Computed values

PBE run on B2 LuMg (space group Pm-3m) finished: density ρ = 6.401 g/cc, mean nearest-neighbour distance = 3.226 Å, unit cell dimension a = 3.725 Å, avg. NN distance at the Mg site (8 neighbors) = 3.226 Å; vs expt.: a = 3.727 Å (diffraction)
PBE run on Li2SbNbO6 (space group R3, No. 146) finished: cell volume per atom = 10.7 A^3/atom
PBEsol run on MnS (space group R-3m, No. 166), +3.6% biaxial (0001) strain at constant perpendicular cell length (remark: doubtful) finished: elastic strain energy = 22.43 meV/atom
PBE run on Fe2Co2PtNi3 (space group P4mm, No. 99), -1% axial strain in the [001] direction finished: magnetization M = 1.40 μB per atom
PBE run on BaCuGaH6 (space group F-43m), on the lattice of BaCuAlH6 finished: calculated VBM–CBM gap = 0.00 eV
PBEsol run on chalcopyrite CdSiAs2 finished: cell volume per atom = 23.8 A^3/atom
MACE-MPA-0 (machine-learned potential) run on Mn2NF (space group R-3m, No. 166) (remark: not the ground state) finished: cell volume per atom = 14.8 A^3/atom
PBE run on ZrTi7N4 (space group Amm2, No. 38), -3% [001] uniaxial strain, lateral dimensions fixed finished: density of electronic states g(E) within roughly 0.4 eV on either side of the Fermi level = 0.520 states/eV per atom, elastic strain energy = 15.21 meV/atom, σ_uniaxial (tensile > 0) = -13.15 GPa
PBE+D3(BJ) run on VSnS4 (space group P3m1, No. 156), (0001)-plane biaxial strain: -0.75% finished: lattice strain Δd/d0 of the (0001) planes = 0.480 %
PBEsol run on ZnP2O6 (space group Cc, No. 9), +1% axial strain in the [010] direction finished: cell volume per atom = 13.5 A^3/atom; vs expt.: unstrained ZnP2O6 (Cc): volume = 13.17 Å³/atom (293 K, diffraction)
PBE0@PBE run on MgTaNbO6 (space group P-421m), -2.4% biaxial strain in the (001) plane finished: calculated VBM–CBM gap = 5.20 eV
PBEsol run on Pt3NiGeSi3 (space group Pm, No. 6), -1% axial strain in the [100] direction finished: unit cell dimension a = 5.435 Å, unit-cell parameter b = 3.582 Å, lattice constant c = 5.920 Å, density ρ = 11.54 g/cc, mean nearest-neighbour distance = 2.376 Å, shortest Ge nearest-neighbour distance = 2.382 Å
r2SCAN+rVV10 run on wurtzite AlAs, +1.5% axial strain in the [1-100] direction finished: lowest Γ-point phonon frequency excluding acoustic modes (imaginary reported as negative) = 75.75 cm-1
r²SCAN run on WCrO6 (space group P4/mmm), -1% biaxial strain in the (001) plane finished: lattice strain Δd/d0 of the (001) planes = 0.216 %
PBEsol run on PtCo2NiSi8 (space group P4/mmm), at 4 GPa finished: unit cell dimension a = 5.362 Å, lattice constant c = 5.475 Å, density ρ = 6.291 g/cc, mean nearest-neighbour distance = 2.311 Å, avg. NN distance at the Pt site (8 neighbors) = 2.432 Å
r²SCAN run on HfNb (space group P2_1/m, No. 11) finished: density of electronic states g(E) within roughly 0.2 eV on either side of the Fermi level = 1.242 states/eV per atom, ⟨vF⟩ = 3.094 10⁵ m/s
PBE run on BaGa2 (space group P4/nmm, No. 129) (remark: doubtful: it includes the strain energy of another functional's geometry) finished: enthalpy of formation = -0.46 eV per atom
HSE06 run on double perovskite Ba2ScTaO6 (space group Fm-3m, No. 225) finished: calculated VBM–CBM gap = 4.68 eV; vs expt.: band gap = 4.66 eV (powder, diffuse reflectance)
PBE run on NbO2 (space group I4/mmm, No. 139) (remark: doubtful: it includes the strain energy of another functional's geometry) finished: enthalpy of formation = -2.46 eV per atom; vs expt.: NbO2 (I41/a): formation enthalpy = -796.2 kJ/mol, or -2.751 eV/atom (298 K)
PBE run on Cd2SnMgS4 (space group Pmm2) finished: cell volume per atom = 29.2 A^3/atom
PBE run on ErCo6Ge6 (space group P6/mmm, No. 191) finished: enthalpy of formation = -0.34 eV per atom
PBEsol run on PbSnSSe (space group Pmm2, No. 25), -2.25% biaxial (001) strain at constant perpendicular cell length finished: calculated VBM–CBM gap = 0.00 eV
PBE run on NbZr2GeO8 (space group Pmm2, No. 25) finished: density of electronic states g(E) within roughly 0.4 eV on either side of the Fermi level = 0.203 states/eV per atom
PBE run on Zr4N4Cl3Br, sheet (remark: doubtful) finished: EA = 4.64 eV